DFT results

Compound & Space group & Functional & Remark & Result & measured \\
\hline
Nd$_{3}$GaO$_{6}$ & Cmc2$_{1}$, No. 36 & r2SCAN & - & low-frequency dielectric constant 14.3 & - \\
CsMg2BiTe & I4mm & HSE06 & - & computed E$_{g}$ (direct) 2.05 eV & - \\
half-Heusler YPtBi & - & r2SCAN & - & E$_{f}$ -1.17 eV/atom & - \\
HfTi$_{2}$N & Cmmm, No. 65 & PBEsol, quasi-harmonic to first order & - & average linear thermal expansion coefficient from 300 to 1000 K calculated with PBEsol 6.7 10⁻⁶/K; direction-averaged linear CTE at room temperature from PBEsol 5.9 10⁻⁶/K; average Grüneisen parameter at room temperature (PBEsol) 1.14 & - \\
BiTeCl & P6$_{3}$mc, No. 186 & HSE06 & - & computed E$_{g}$ (direct) 1.87 eV & band gap = 0.7 eV (polar hexagonal layered, optical spectroscopy) \\
Rb3AuSn4 & Pmmn & r2SCAN & - & total magnetic moment per atom 0.00 μB per atom & - \\
BaCeO3 & Pnma & r2SCAN & without LO-TO splitting & highest-frequency Γ mode without LO–TO splitting 672 1/cm & - \\
ZrPd$_{2}$Ge$_{2}$ & I4/mmm, No. 139 & r2SCAN & - & D$_{calc}$ 8.79 g/cc; cohesive energy 4.91 eV/atom; electronic DOS g(E$_{F}$) 0.481 per eV per atom & - \\
RbSrI3 & R-3 & r2SCAN+rVV10 & - & total magnetic moment per atom 0.00 μB per atom & - \\
ScMoGeH & I4/mmm, No. 139 & PBEsol & - & volume 13.2 Å³/atom & - \\
Cs$_{2}$Rh$_{2}$Cd$_{4}$Br & P4/mmm, No. 123 & r2SCAN & - & total magnetic moment per atom 0.00 μB per atom & - \\
La$_{4}$Ti$_{3}$O$_{12}$ & R-3, No. 148 & r2SCAN & without LO-TO splitting & highest-frequency Γ mode without LO–TO splitting 756 1/cm & - \\